Rb(H2SeO3)(HSeO3) (P212121): theory against experiment

### Band gap
| source | value | notes |
|---|---|---|
| optB86b-vdW | 4.05 eV | calculated |
| AM05 | 4.32 eV | calculated |
| DFT (LDA) | 4.04 eV | calculated |
| DFT-r2SCAN | 4.62 eV | calculated |
| r²SCAN0, on the r²SCAN structure | 6.63 eV | calculated |
| PBE0 | 6.54 eV | calculated |
| CAM-B3LYP, on the r²SCAN structure | 8.81 eV | calculated |
| rev-vdW-DF2 | 4.05 eV | calculated |
| DFT-PBEsol | 4.13 eV | calculated |
| DFT-PBE | 4.15 eV | calculated |
| PBE0, on the r²SCAN structure | 6.40 eV | calculated |
| PBE+D3 | 4.15 eV | calculated |
| HSE06 with spin-orbit coupling, on the r²SCAN structure | 5.63 eV | calculated |
| DFT-HSE06 | 5.63 eV | calculated |
| measured | 4.84 eV | optical gap, single crystal, 293 K, optical absorption edge |

### Volume
| source | value | notes |
|---|---|---|
| HSE06+D3 | 13.47 Å³/atom | calculated |
| DFT-HSE06 | 14.71 Å³/atom | calculated |
| HSEsol | 13.6 Å³/atom | calculated |
| rVV10 | 13.73 Å³/atom | calculated |
| DFT-PBEsol | 13.68 Å³/atom | calculated |
| r²SCANh | 13.79 Å³/atom | calculated |
| RPBE | 17.68 Å³/atom | calculated |
| MS2 | 14.22 Å³/atom | calculated |
| DFT-PBE | 15.26 Å³/atom | calculated |
| DFT (LDA) | 12.38 Å³/atom | calculated |
| r²SCAN0 | 13.72 Å³/atom | calculated |
| DFT-r2SCAN | 13.84 Å³/atom | calculated |
| BEEF-vdW | 15.68 Å³/atom | calculated |
| PBE0 | 14.67 Å³/atom | calculated |
| measured | 13.74 Å³/atom | diffraction |
| measured | 13.84 Å³/atom | diffraction |